compound & space group & system & theory & remark & result & experiment \\
\hline
(100)-oriented MoSBr surface & #216 & - & r²SCAN & - & surface energy 0.3 J/m² & - \\
(101)-oriented Sn$_{2}$Ni$_{2}$Sm surface & #129 & no spin & r²SCAN & - & surface energy 1.3 J/m² & - \\
(221)-oriented L12 NiFe$_{3}$ surface & #221 & - & r²SCAN & - & work function 4.4 eV & - \\
(10$\bar{1}$1)-oriented Al$_{3}$CuHf$_{2}$ surface & #166 & - & r²SCAN & - & surface energy 1.9 J/m² & - \\
TbMg$_{4}$O$_{10}$B$_{3}$ & #8 & - & r²SCAN & - & energy of formation -3.0 eV per atom & - \\
Ga$_{3}$O$_{7}$P & #160 & - & HSE06 with spin-orbit coupling where it matters, over all directions & - & mean electron mass 0.37 electron masses & - \\
Nb$_{8}$Cu$_{2}$O$_{21}$ & #12 & - & r²SCAN & - & bulk modulus 225 GPa & - \\
Ni$_{16}$La$_{7}$ & #121 & - & r²SCAN & - & net moment 0.0 μB per atom & - \\
Tm$_{2}$CaO$_{4}$ & #63 & - & r²SCAN & - & density 7.80 g/cm³; energy above competing phases 56 meV/atom & - \\
(100)-oriented CdCu$_{2}$GeTe$_{2}$S$_{2}$ surface & #5 & - & HSE06, as a correction to r²SCAN+rVV10 & - & ionisation energy by HSE06 5.07 eV; electron affinity by HSE06 at the most stable face 3.98 eV & - \\
MgSnAsP & I212121 & - & r²SCAN+rVV10 & - & volume 26 Å³ per atom & - \\
Sr$_{2}$MgB$_{2}$O$_{6}$ & #12 & - & HSE & - & calculated band gap 6.6 eV & optical gap 7.21 eV (single crystal, UV cut-off edge in transmission) \\
V$_{2}$In$_{2}$O$_{7}$ & #227 & - & HSE & - & volume 11 Å³ per atom & - \\
NdPdP & P63/mmc & interstitial Zn & r²SCAN & with the framework broken & binding energy of one added Zn atom -1.92 eV & - \\
ordered Mg$_{0.5}$Hg$_{0.5}$Te & #122 & - & r²SCAN+rVV10 & - & volume 34 Å³ per atom & - \\
ordered Zr$_{0.5}$Ti$_{0.5}$Co$_{2}$ & #216 & - & r²SCAN & - & shear modulus 76 GPa; Young's modulus 197 GPa & - \\